DFT results

Crystal	Symmetry	Case	Method	Result	measured
ordered In0.6Sc0.4N	C2/m, #12	under uniaxial strain of +3% in the [001] direction	DFT (LDA)	theoretical E_g 1.10 eV	-
Al2Ag2La	I4/mmm, #139	-	DFT (r2SCAN)	V/N 21.5 Å³/atom	-
HfCa6S8	Fm-3m, #225	under uniaxial strain of +3% in the [111] direction	WC	hole effective mass (harmonic mean over directions) 0.623 m_0	-
Hf2ReRh	P4/mmm	-	DFT (LDA)	electronic DOS in a window of about ±0.2 eV centered on the Fermi energy 0.305 states/eV per atom	-
CuPt4Ni3	P4/mmm, #123	-	MVS	electronic DOS in a window of about ±0.2 eV centered on the Fermi energy 1.084 states/eV per atom; spin polarization near E_F -69.67 %; maximum spin magnetic moment on a single atom 0.937 μB	-
Ge2TeSe6	C2/m, #12	+0.8% (010) biaxial strain	hybrid DFT (HSE06)	theoretical E_g 0.00 eV	-
Bi3Ba7S2	I4/mmm, #139	-	SevenNet-l3i5 (machine-learned potential)	isotropic shear modulus μ (Hill approximation) 11.65 GPa; Hill-averaged Young's modulus 30.91 GPa; elastic constant C11 61.71 GPa; elastic constant C12 20.00 GPa; elastic constant C13 14.87 GPa; elastic constant C33 47.84 GPa	-
Ba2IrZnO6	Fm-3m	-	MACE-MPA-0 (machine-learned potential)	bulk modulus K 114 GPa	-
WCdSe4	P2/c, #13	-	PET-OMat-S (machine-learned potential)	V/N 25.7 Å³/atom	-
InCaAsS	R3m, #160	-	PET-MAD-S 1.6 (machine-learned potential)	ΔH_f -1.17 eV per atom	-
C6H3Cl3	C2/c	at 4 GPa	TASK	effective mass of electrons 3.31 m_0	-
Ti2LuYO6	P-3m1, #164	in the YLuAl2O6 lattice	DFT (LDA)	electronic DOS in a window of about ±0.2 eV centered on the Fermi energy 0.563 states/eV per atom; maximum spin magnetic moment on a single atom 0.000 μB	-
Bi2Ti2Sr2OF2	I4/mmm, #139	-	DFT-PBEsol	ΔH_f -2.20 eV per atom	-
Mn2BaAs2O	P4/mmm, #123	120° spiral magnetic order	DFT (LDA)	electronic DOS in a window of about ±0.4 eV centered on the Fermi energy 0.665 states/eV per atom; maximum spin magnetic moment on a single atom 2.831 μB; energy relative to the solution from a ferromagnetic initial guess 14.61 meV per Mn atom	-
TlInF6	R-3, #148	-	DFT (r2SCAN)	V/N 15.0 Å³/atom	-
nitrogen	R-3c, #167	strained +1.2% in shear between [1-100] and [11-20]	HSE06+D3(BJ)	theoretical direct band gap 9.450 eV	N2 (Pa-3): optical gap = 8.5 eV (film, 6 K, VUV absorption)